First-principles data

* ordered K0.5Na0.5AlTe2 in I422, #97, +1.5% [001] uniaxial strain: DFT-r2SCAN volume 31.5 Å³/atom
* CuCo2BiO4 in C2/m, #12: DFT-PBEsol volume 11.2 Å³/atom
* Zr3MoN4 in Cmmm, #65, at a pressure of 12 GPa: MACE-MPA-0 (machine-learned potential) volume 11.3 Å³/atom
* MgZnO2 in Cm, +2% biaxial strain in the (100) plane: rigid-ion Morse (force field) volume 11.9 Å³/atom
* Mo3ReS8 in P-6m2, +1.5% biaxial strain in the (0001) plane: PBE+D3(BJ) volume 17.6 Å³/atom
* SiO2 in C2221, +1% biaxial strain in the (001) plane: DFT-PBE volume 16.0 Å³/atom [observed: unstrained SiO2 (C2221): volume = 15.08 Å³/atom (diffraction)]
* GdFe4B4 in P42/n: PBE+U volume 10.3 Å³/atom
* InGaAlSb3 in P1, #1, P1 site ordering, fraction of unlike pairs = 56%: DFT-PBEsol volume 30.7 Å³/atom
* ordered MgSn0.5Ge0.5O3 in R3, #146: MACE-MPA-0 (machine-learned potential) volume 10.9 Å³/atom
* Ni3Pd in P-6m2, #187: MACE-MPA-0 (machine-learned potential) volume 12.2 Å³/atom
* rutile-type RuO2, at a pressure of 3 GPa: DFT-PBE volume 10.5 Å³/atom [observed: RuO2 (P42/mnm) at ambient pressure: volume = 10.46 Å³/atom (diffraction)]
* Hf4ZrC2N3 in Imm2, #44, biaxial ε∥ = +1.5%, (001) plane: DFT-PBE volume 12.4 Å³/atom
* YF3 in Fm-3m, #225: DFT-PBE volume 10.8 Å³/atom [observed: YF3 (Pnma): volume = 11.95 Å³/atom (diffraction)]
* matlockite-type BaFI in P4/nmm, #129: DFT-PBEsol volume 27.7 Å³/atom [observed: volume = 28.74 Å³/atom (diffraction)]
* ordered In0.5Ga0.5P0.5As0.5 in Cm, #8: DFT-r2SCAN volume 24.1 Å³/atom
* TiNbN2 in P4/mmm, -2.4% biaxial strain in the (001) plane: PET-OMAD-S (machine-learned potential) volume 9.6 Å³/atom